tellurium(IV) oxide in Fdd2; PBEsol (remark: doubtful: it relaxed to a cell whose proportions differ from the given one's by over 8%); lowest optical-branch frequency at the BZ center (negative for an imaginary mode): 139.4 cm-1; mean electronic dielectric constant ε∞: 5.141; n_avg (long-wavelength limit, mean over directions): 2.267; vs experimental value: TeO2 (P41212): refractive index = 2.35; TeO2 (alpha, tetragonal paratellurite, P41212): electronic permittivity = 5.38 (single crystal, along c, 300 K, FT-IR reflectance)
GaNbO4 in I-4m2; MACE-MPA-0+D3(BJ) (machine-learned potential); lowest optical-branch frequency at the BZ center (negative for an imaginary mode): 115.7 cm-1